First-principles data

At the rVV10 level, PdSeO3 [C2/m] shows a volume per atom of 15.3 Å3/atom. As measured, PdSeO3 (P21/m) has a volume of 15.14 Å³/atom (193 K, diffraction).
At the SevenNet-0 (machine-learned potential) level, ZrNb3Ti2Ge4 [Amm2] shows a volume per atom of 17.5 Å3/atom.
According to LDA, Sn2SSe [#26] has a volume per atom of 24.4 Å3/atom.
According to BEEF-vdW, CaGe2P2 [#12] has a volume per atom of 22.0 Å3/atom.
At the r2SCAN level, CdTaNbO6 [#8] shows a volume per atom of 13.4 Å3/atom.
At the rev-vdW-DF2 level, ZrNI [#129] shows a volume per atom of 22.0 Å3/atom.
At the r2SCAN level, V4Se3S [Pm] shows a volume per atom of 15.4 Å3/atom.
At the PBEsol level, CaAuZn2 [#63] shows a volume per atom of 18.9 Å3/atom.
According to PBEsol, In2Ga2B4AsP7 [P1] has a volume per atom of 16.7 Å3/atom.
At the PBEsol level, Ba2SrV2O8 [R-3m] shows a volume per atom of 15.1 Å3/atom.
At the r2SCAN level, Hf5NbB4 [#83] shows a volume per atom of 14.2 Å3/atom.
According to r2SCAN, NbV5 [P-3m1] has a volume per atom of 14.1 Å3/atom.
At the r2SCAN level, CoNi3Cu4 [#160] shows a volume per atom of 11.0 Å3/atom.
At the r2SCAN level, MnFe2Ni2 [#166] shows a volume per atom of 12.0 Å3/atom.
At the PBEsol level, Ta2W3 [#123] shows a volume per atom of 16.3 Å3/atom.
At the r2SCAN level, hexagonal TaSi2 shows a volume per atom of 14.4 Å3/atom. In experiments on it, the volume is 14.47 Å³/atom (diffraction).